Calculated properties

wurtzite cadmium sulfide | vdW-DF-cx | elastic modulus C33: 90.8 GPa | elastic modulus C44: 13.3 GPa | elastic modulus C66: 14.5 GPa; vs expt.: C33 = 95.2 GPa (greenockite, single crystal), C44 = 14.3 GPa (hexagonal, single crystal), C66 = 16 GPa (wurtzite, single crystal, isothermal, static bending and torsion)
AlC₃Ta₄ (P6₃/mmc, hexagonal) | B3LYP | elastic modulus C33: 434 GPa | elastic modulus C44: 125 GPa | elastic modulus C66: 162 GPa
C11b tungsten disilicide | BLYP | elastic modulus C33: 446 GPa | elastic modulus C44: 166 GPa | elastic modulus C66: 163 GPa; vs expt.: C33 = 552.3 GPa, C44 = 211.6 GPa, C66 = 217.5 GPa
hafnium tin carbide MAX phase (P6₃/mmc, hexagonal) | LAK | elastic modulus C33: 264 GPa | elastic modulus C44: 104 GPa | elastic modulus C66: 94.5 GPa
hexagonal WC (P-6m2) | rev-vdW-DF2 | elastic modulus C33: 957 GPa | elastic modulus C44: 308 GPa | elastic modulus C66: 237 GPa; vs expt.: C33 = 972 GPa (single crystal, ultrasonic pulse-echo), C44 = 328 GPa (single crystal, ultrasonic pulse-echo)
AlB2-type magnesium diboride (P6/mmm, hexagonal) | rev-vdW-DF2 | elastic modulus C33: 265 GPa | elastic modulus C44: 72.1 GPa | elastic modulus C66: 184 GPa
skutterudite cobalt triphosphide | DFT (LDA) | elastic modulus C33: 361 GPa | elastic modulus C44: 121 GPa | elastic modulus C66: 121 GPa
zircon-type terbium phosphate | PBE0 | elastic modulus C33: 381 GPa | elastic modulus C44: 73.4 GPa | elastic modulus C66: 17.0 GPa
rock-salt AgBr (Fm-3m) | revPBE+D3 | elastic modulus C33: 78.4 GPa | elastic modulus C44: 5.5 GPa | elastic modulus C66: 5.5 GPa; vs expt.: C44 = 7.28 GPa (rock salt, single crystal)
alpha-chromia | AM05 | elastic modulus C33: 348 GPa | elastic modulus C44: 154 GPa | elastic modulus C66: 79.8 GPa; vs expt.: C33 = 362 GPa (single crystal), C44 = 159 GPa (eskolaite, 298 K)
A15 Nb3Sn (Pm-3n) | vdW-DF-cx | elastic modulus C33: 237 GPa | elastic modulus C44: 31.8 GPa | elastic modulus C66: 31.8 GPa; vs expt.: C44 = 39.6 GPa (300 K)
alpha-bismuth | BEEF-vdW | elastic modulus C33: 23.5 GPa | elastic modulus C44: 9.1 GPa | elastic modulus C66: 19.7 GPa; vs expt.: C33 = 38.2 GPa (single crystal, 298 K, adiabatic), C44 = 11.5 GPa (at 290 K, by ultrasonic pulse echo overlap, on a single crystal), C66 = 19.41 GPa (290 K, ultrasonic pulse echo)
B1 sodium fluoride | r2SCAN+D4 | elastic modulus C33: 121 GPa | elastic modulus C44: 28.9 GPa | elastic modulus C66: 28.9 GPa; vs expt.: C44 = 28.99 GPa (4.2 K)
monoclinic zirconia (P2₁/c, monoclinic) | r2SCAN+D4 | elastic modulus C33: 234 GPa | elastic modulus C44: 89.4 GPa | elastic modulus C66: 133 GPa
C15 TaV₂ | vdW-DF2 | elastic modulus C33: 229 GPa | elastic modulus C44: 27.1 GPa | elastic modulus C66: 27.1 GPa
rock-salt lanthanum monosulfide | PBE+D3 | elastic modulus C33: 217 GPa | elastic modulus C44: 21.6 GPa | elastic modulus C66: 21.6 GPa